Calculated properties

crystal & symmetry & case & method & remark & result & experiment \\
\hline
CsCl-type NiMn & - & uniaxial [001] strain of +3% & LAK & - & magnetic moment 2.4 μB/atom & - \\
Zr4AgGa & I422, no. 97 & - & PBEsol & - & C33 155.8 GPa; C44 32.45 GPa; isotropically averaged Drude plasma energy 2.554 eV; free-carrier plasma energy in the ab plane 2.153 eV; intraband plasma energy for polarisation parallel to the c axis 3.209 eV; ⟨ρλ⟩ (orientational average) 18.77 10⁻¹⁶ Ω m² & - \\
HfZrGa & P4/nmm, no. 129 & - & PBEsol & without LO-TO splitting & top zone-centre optical mode 206 1/cm & - \\
CaTiPt2Al & I-4m2 & - & HISS & - & calculated energy band gap 0.0 eV & - \\
Pd2AuCu2 & C2/m, no. 12 & - & PET-OMat-S (machine-learned potential) & - & volume 15 Å^3/atom & - \\
ordered ZnS0.4Se0.2Te0.4 & R3m, no. 160 & - & MACE-MPA-0+D3(BJ) (machine-learned potential) & - & bulk modulus 57 GPa & - \\
B5N2P2As & R3m, no. 160 & - & r2SCAN & - & volume 10 Å^3/atom & - \\
ZrV3P2 & I4mm, no. 107 & - & PBEsol & - & electronic DOS in a window of about ±0.2 eV centered on the Fermi energy 0.831 states/eV per atom; Hill shear modulus 66.30 GPa; E_Hill 178.5 GPa; C11 225.4 GPa; C12 202.0 GPa; C13 138.8 GPa & - \\
WRe2S5Te & P3m1 & - & r2SCAN+D3(BJ)+SOC & - & calculated energy band gap 0.0 eV & - \\
m-LaNbO4 & - & ε_biax = -2% in the (010) plane & r2SCAN & - & volume 14 Å^3/atom & unstrained LaNbO4 (C2/c): volume = 13.85 Å³/atom (diffraction) \\
CoNi2IrAl4 & Pmmm, no. 47 & - & PBEsol & - & electronic DOS in a window of about ±0.2 eV centered on the Fermi energy 0.453 states/eV per atom; Hill shear modulus 88.75 GPa; E_Hill 231.1 GPa; ν (Hill average) 0.302; polycrystalline longitudinal elastic wave velocity vl 6.183 km/s; transverse elastic wave velocity in the polycrystal 3.293 km/s & - \\
Zn5GaSn & P4/mmm, no. 123 & - & PET-OMAD-S (machine-learned potential) & - & ΔHf 0.1 eV per atom & - \\
Ti2HgI2Br2 & C2/m, no. 12 & - & r2SCAN+rVV10 & - & calculated energy band gap 0.3 eV & - \\
AlCo2Ni & P4/mmm, no. 123 & - & r2SCAN & - & electronic DOS in a window of about ±0.4 eV centered on the Fermi energy 0.701 states/eV per atom; DOS spin polarization near EF -61.02 %; maximum spin magnetic moment on a single atom 1.680 μ_B & - \\
YPdGe2 & R-3m, no. 166 & - & rSCAN & - & electronic DOS in a window of about ±0.2 eV centered on the Fermi energy 0.332 states/eV per atom; mean carrier speed at the Fermi energy 6.197 10⁵ m/s & - \\
Ba2GaO3Cl & P4/nmm, no. 129 & same cell size and shape as Ba2ScO3Cl & r2SCAN & - & calculated direct band gap 2.295 eV & - \\